Computed values

Y₂Cu₃Ga₅ (space group Ibam) by r²SCAN → V/N 17.1 Å³/atom
ScTaC (space group P3m1) by r²SCAN+rVV10 → V/N 15.1 Å³/atom
AgScTe₂ (space group P4̄2₁m) by r²SCAN+rVV10 → V/N 26.5 Å³/atom
Fe₂Co₁₃ (space group C2/m) by r²SCAN → V/N 11.1 Å³/atom
diopside (CaMgSi2O6) (space group C2/c) by r²SCAN → V/N 11.0 Å³/atom [measured: volume 10.93 Å³/atom (10 K, diffraction)]
Fe₇Pt₆ (space group R3̄m) by r²SCAN → V/N 13.5 Å³/atom
Co15Sn(CO3)16 (space group R-3) by r²SCAN+U → V/N 9.6 Å³/atom
Ca122 (CaFe₂As₂) (space group I4/mmm) by r²SCAN → V/N 18.6 Å³/atom
MnSn15O32 (space group Fmmm) by r²SCANh → V/N 11.8 Å³/atom
DyNiGa₂ (space group Cmcm) by r²SCAN → V/N 16.9 Å³/atom
La2NiIr2 (space group Cmce) by r²SCAN → V/N 20.9 Å³/atom
CoPt3 (space group Pm-3m) by r²SCAN+rVV10 → V/N 14.3 Å³/atom [measured: volume 14.06 Å³/atom (diffraction)]
BaCu₂GeS₄ (space group P3₁21) by HSEsol → V/N 21.1 Å³/atom [measured: BaCu2GeS4 (P31): volume 21.65 Å³/atom (diffraction)]
Zr2CuSb3 (space group P-4m2) by r²SCAN → V/N 22.2 Å³/atom [measured: volume 22.51 Å³/atom (diffraction)]
Bi₃In₅S₁₂ (space group P1̄) by HSE06 → V/N 23.4 Å³/atom
silver(III) oxide (Ag₂O₃) (space group Fdd2) by r²SCANh → V/N 12.4 Å³/atom [measured: volume 12.36 Å³/atom (diffraction)]
ScFeB₂ (space group Pnma), spin polarisation off by r²SCAN → V/N 10.0 Å³/atom
CaFe₂O₆ (space group P3̄1m) by r²SCAN → V/N 11.3 Å³/atom
Sc₂NiGe (space group P2₁/m) by r²SCAN → V/N 17.8 Å³/atom
BaRh₂B₂ (space group I4/mmm) by r²SCAN → V/N 17.5 Å³/atom [measured: volume 17.24 Å³/atom (diffraction)]
Li2ZrI6 (space group P-31c), no spin by r²SCAN+rVV10 → V/N 33.7 Å³/atom
La₂SnSb (space group R3̄m) by r²SCAN → V/N 35.5 Å³/atom
K2GeAs2 (space group Ibam) by HSE06+D3 → V/N 28.8 Å³/atom [measured: volume 30.58 Å³/atom (diffraction)]
In₇GaSe₂₀ (space group Cm) by r²SCAN+rVV10 → V/N 27.4 Å³/atom
copper metavanadate (CuV₂O₆) (space group P1̄) by r²SCAN → V/N 12.3 Å³/atom
MgB₂C₂ (space group Cmce) by r²SCAN → V/N 9.5 Å³/atom
CaPb₃ (space group Pm3̄m) by r²SCAN → V/N 29.7 Å³/atom [measured: volume 29.25 Å³/atom (diffraction)]
Ti₄TaGe₃ (space group P3̄1m) by r²SCAN → V/N 16.3 Å³/atom
Sr₃Mg₄Ge₄ (space group Immm) by r²SCAN → V/N 24.2 Å³/atom
NaV₄O₈ (space group Cm) by HSE06 → V/N 11.1 Å³/atom
NaCd₁₁(CN₂)₁₂ (space group C2/m) by B3LYP → V/N 13.8 Å³/atom
CuAu-ordered copper indium telluride by r²SCAN+rVV10 → V/N 29.9 Å³/atom [measured: CuInTe2 (I-42d): volume 29.33 Å³/atom (diffraction)]